Simulation summary

PBE run on In8GeSiO16 in No. 2, P = 6 GPa finished: calculated direct band gap = 1.264 eV
LDA run on Ba2LiGaO4 in No. 123, using the Ba2LiInO4 cell parameters finished: calculated direct band gap = 1.240 eV
HSE06 run on ScPb2SbO6 in No. 225 finished: calculated direct band gap = 3.885 eV
PBE+D3 run on rutile tin(IV) oxide, (001) in-plane biaxial strain of +2% finished: calculated direct band gap = 0.255 eV; vs measured: unstrained SnO2 (P42/mnm): band gap = 3.6 eV (300 K, optical)
LDA run on Sc2InN3 in No. 164, -2% strain applied along the [0001] axis finished: calculated direct band gap = 2.147 eV
HSE06 run on Ga2AlAs2P in I-4m2 finished: calculated direct band gap = 1.977 eV
GW (G0W0 from PBEsol) run on GaSc5N6 in No. 187 finished: calculated direct band gap = 2.383 eV
PBE0@PBE run on In2SeS in No. 156 finished: calculated direct band gap = 1.830 eV
revPBE run on 6H-SiC in P63mc, started as P63mc (form 1) finished: calculated direct band gap = 3.136 eV; vs measured: SiC (3C, F-43m): smallest direct gap = 5.8 eV (X5v-X1c critical point transition, assigned with band calculation, reflectivity)
PBE run on WMoS2Se2 in No. 187, (0001) biaxial strain, ε∥ = -3.6%, ε⊥ = 0 finished: calculated direct band gap = 1.431 eV; vs measured: WMoS2Se2 (alloy, P63/mmc): optical gap = 1.74 eV (nanostructure, UV-Vis absorbance)
PBE0@PBE run on W3MoS4Se4 in Cm, -1.6% biaxial strain in the (100) plane finished: calculated direct band gap = 2.386 eV
GFN1-xTB (tight binding) run on InB5N6 in No. 189, P = 6 GPa finished: calculated direct band gap = 1.148 eV
HSE06@PBE run on GaAl2As3 in I-4m2 finished: calculated direct band gap = 2.016 eV
LDA run on InAlO3 in No. 155, -1.5% strain applied along the [1-100] axis finished: calculated direct band gap = 2.712 eV
PBEsol run on ilmenite magnesium metastannate finished: calculated direct band gap = 2.911 eV
GW (G0W0 from PBE) run on Mg4As2S in No. 187 finished: calculated direct band gap = 1.383 eV
PBEsol run on PbSi4C5 in No. 82 finished: calculated direct band gap = 2.341 eV
PBE run on SiGe in No. 8 finished: calculated direct band gap = 0.689 eV
rev-vdW-DF2 run on WMo3Te8 in No. 25, (010) in-plane biaxial strain of +1.6% finished: calculated direct band gap = 0.878 eV
GFN1-xTB (tight binding) run on ZrSi5N8 in No. 6 finished: calculated direct band gap = 1.600 eV
PBEsol run on Sc3Al2N5 in R-3m, -1.5% biaxial strain in the (0001) plane finished: calculated direct band gap = 1.318 eV
HSE06@PBE run on BiSb3SeTe5 in No. 8 (remark: doubtful: the step to a band edge, which was taken from another method's bands, may not hold here) finished: calculated direct band gap = 0.360 eV
PBEsol run on Hf3SnO8 in No. 115, P = 6 GPa finished: calculated direct band gap = 2.788 eV
GW (G0W0 from LDA) run on InAl2P3 in No. 156, P = 8 GPa finished: calculated direct band gap = 2.796 eV